DFT results

Within optB88-vdW, zinc blende boron nitride (under 4.5 GPa pressure) is found to have a cell volume per atom of 6 Å^3/atom. As measured, BN (F-43m) at ambient pressure has a volume of 5.91 Å³/atom (diffraction).
GeSi₃ [#8] was studied in Tersoff (force field), where its cell volume per atom equals 23 Å^3/atom.
PrIrCoP₂ [#154] was studied in DFT (PBE), where its lattice constant a equals 6.507 angstrom and its lattice parameter c equals 7.047 angstrom.
Within DFT (PBE), Ga₃Al₂BN₆ [#156] is found to have a cell volume per atom of 10 Å^3/atom.
Ta₂Nb₃N₅ [#8] (-1% isotropic strain within the (001) plane) was studied in PET-MAD-S 1.6 (machine-learned potential), where its strain energy per atom equals 4.598 meV per atom and its half-trace of the in-plane stress tensor (compression negative) equals -6.734 GPa.
PdWS₂Se₂ [#10] was studied in PET-OMat-S (machine-learned potential) (remark: doubtful: it includes the strain energy of another functional's geometry), where its formation energy from the elements equals -0.2 eV atom⁻¹.
KInOSe [Pmm2] (+2.4% uniaxial strain along [100], other dimensions held) was studied in DFT (PBEsol), where its average nearest-neighbor distance equals 2.370 angstrom, its min. In–1NN distance equals 2.144 angstrom and its longest center-to-vertex distance in the In coordination polyhedron equals 2.144 angstrom.
Within PET-OMat-S (machine-learned potential), In6AsSb5 [P-4m2] is found to have a G_VRH of 18.14 GPa, a Hill-averaged Young's modulus of 47.28 GPa, a second-order elastic constant C11 of 68.65 GPa, a second-order elastic constant C12 of 20.59 GPa, a second-order elastic constant C13 of 31.65 GPa and a second-order elastic constant C33 of 55.12 GPa.
Within DFT (PBE), FeNiGe2 [Pmc21] is found to have a cell volume per atom of 14 Å^3/atom.
Within HSE06@PBE, WSeTe [#187] is found to have a calculated band gap of 1.1 eV.
Within DFT (PBE), NaLiTaNbO₆ [#146] (-2.4% isotropic strain within the (0001) plane) is found to have an average electron effective mass of 1.57 m0.
Within PET-OMat-S (machine-learned potential), Bi₂VAsO₈ [#82] (-0.8% isotropic strain within the (110) plane) is found to have a strain energy per atom of 0.989 meV per atom and a half-trace of the in-plane stress tensor (compression negative) of -1.552 GPa.
Within DFT (r2SCAN), Mn₂SiGe [#4] ([100], [010] shear strain component = +3.38%) is found to have an electronic DOS in a window of about ±0.2 eV centered on the Fermi energy of 0.300 states/eV per atom, a spin polarization around the Fermi energy of -46.89 % and a largest single-site spin moment (m_max) of 2.311 Bohr magnetons.
Within MACE-MPA-0 (machine-learned potential), PtNi₃SiGe₃ [#6] is found to have a cell volume per atom of 14 Å^3/atom.
gallium antimonide (GaSb) [#59] was studied in DFT (PBE), where its electronic DOS in a window of about ±0.4 eV centered on the Fermi energy equals 0.487 states/eV per atom.
LiLaPbP₂ [#47] (-0.75% isotropic strain within the (001) plane) was studied in vdW-DF-cx, where its electronic DOS in a window of about ±0.2 eV centered on the Fermi energy equals 0.287 states/eV per atom and its half-trace of the in-plane stress tensor (compression negative) equals -1.174 GPa.
Sr₂TiRuO₆ [#87] was studied in DFT (PBEsol), where its magnetic moment per atom equals 0.2 Bohr magnetons per atom.
Within DFT (PBE), Sc₅InN₆ [#10] (remark: doubtful) is found to have an εs of 57.
HfSiCSn [#25] was studied in rev-vdW-DF2, where its electronic DOS in a window of about ±0.2 eV centered on the Fermi energy equals 0.688 states/eV per atom.
Hf₂ZrCN₂ [#164] (+3% [0001] uniaxial strain) was studied in DFT (PBEsol), where its avg. transverse strain εT equals -0.744 %.
Within MACE-MPA-0 (machine-learned potential), Ti2VC3 [I4/mmm] is found to have a cell volume per atom of 10 Å^3/atom.
Within GFN1-xTB (tight binding), Ga₄PAs₃ [#156] (under 3 GPa pressure) is found to have a cell volume per atom of 23 Å^3/atom.
B3PSb2 [P3m1] (-1% biaxial strain in the (0001) plane) was studied in DFT (r2SCAN), where its calculated minimum direct energy gap equals 1.274 eV.
Ga₇P₄Sb₃ [#8] (-1.5% isotropic strain within the (001) plane) was studied in TASK, where its calculated minimum direct energy gap equals 1.107 eV.
Within DFT (r2SCAN), In2GaSb3 [Imm2] (remark: doubtful: the gap is so narrow that the bands may be crossed or inverted) is found to have a calculated minimum direct energy gap of 0.054 eV.
SnGe₃ [#156] (+0.8% isotropic strain within the (0001) plane) was studied in PBEsol+SOC, where its cell volume per atom equals 26 Å^3/atom.
Within DFT (PBE), Ti₄NbN₅ [#12] (-2% [100] uniaxial strain) is found to have a lattice constant a of 9.862 angstrom, a b lattice parameter of 3.048 angstrom, a lattice parameter c of 7.431 angstrom, a theoretical density of 6.031 g cm⁻³, an average nearest-neighbor distance of 2.108 angstrom and a min. Nb–1NN distance of 2.177 angstrom.
germanium nitride (Ge₃N₄) [#220] was studied in DFT (PBEsol), where its cell volume per atom equals 11 Å^3/atom.
Co₂GeSi [#123] (under 8 GPa pressure) was studied in DFT (PBE), where its lattice constant a equals 2.734 angstrom, its lattice parameter c equals 6.034 angstrom, its theoretical density equals 8.046 g cm⁻³, its average nearest-neighbor distance equals 2.409 angstrom and its average Co-site bond length (12 nearest neighbors) equals 2.547 angstrom.
Within rev-vdW-DF2, β-tin is found to have a calculated band gap of 0.0 eV. Measurements on Sn (I41/amd) find a band gap of 0 eV (a metal, no gap).
Within PBE+D3(BJ), Al₄Se₃S [#156] is found to have a formation energy from the elements of -0.7 eV atom⁻¹.
Within GLLB-SC, defect chalcopyrite CdGa2Se4 [I-4] is found to have an average electron effective mass of 0.17 m0. When it is measured, the electron mass is 0.14 m_e (single crystal, 13 K, analysis of measured exciton spectra).